Calculated properties

hexagonal lanthanum oxysulfide; an optimally tuned hybrid with spin-orbit coupling; calculated bandgap 4.75 eV
potassium lithium selenide (KLiSe) (No. 129); r²SCAN; calculated bandgap 3.22 eV
Zn2TeSe (P-4m2); DD-r2SCANH with spin-orbit coupling; calculated bandgap 2.03 eV [expt.: ZnSe0.5Te0.5 (alloy, F-43m): band gap 2.12 eV]
zirconium silicide (Zr5Si3) (No. 140); r²SCAN; calculated bandgap 0.00 eV [expt.: Zr5Si3 (P63/mcm): band gap 0 eV (a metal, no gap)]
potassium lanthanum niobium oxide (KLa2NbO6) (No. 12); HSE06; calculated bandgap 5.27 eV
osmium sesquisilicide (No. 60); r²SCAN; calculated bandgap 0.95 eV [expt.: band gap 2.3 eV (Ru2Si3 type, orthorhombic, 300 K, direct)]
terbium aluminum germanide (TbAl2Ge2) (No. 164); vdW-DF-cx (remark: 4f levels left out); calculated bandgap 0.00 eV
Rb2MgSiTe4 (No. 121); r²SCAN; calculated bandgap 1.81 eV
lanthanum bismuth telluride (LaBiTe) (No. 62); HSE06; calculated bandgap 0.45 eV
zinc aluminum tin phosphide (ZnAl2SnP4) (No. 121); r²SCAN; calculated bandgap 1.54 eV
thortveitite-type In2Ge2O7 (C2/m); HSE06; calculated bandgap 3.92 eV [expt.: band gap 4.43 eV]
cobalt blue (CoAl2O4); HSE06; calculated bandgap 5.10 eV [expt.: CoAl2O4 (Fd-3m): band gap 3.9 eV (powder, nanostructure, diffuse reflectance)]
Mg6Se5S (No. 12); HSE06; calculated bandgap 2.79 eV
calcium gold nitride (Ca5Au2N4) (No. 130); HSE06; calculated bandgap 1.13 eV
ZnGa4As4S (No. 160); r²SCAN; calculated bandgap 1.04 eV
CdAl4Sb4S (No. 8); HSE06; calculated bandgap 1.84 eV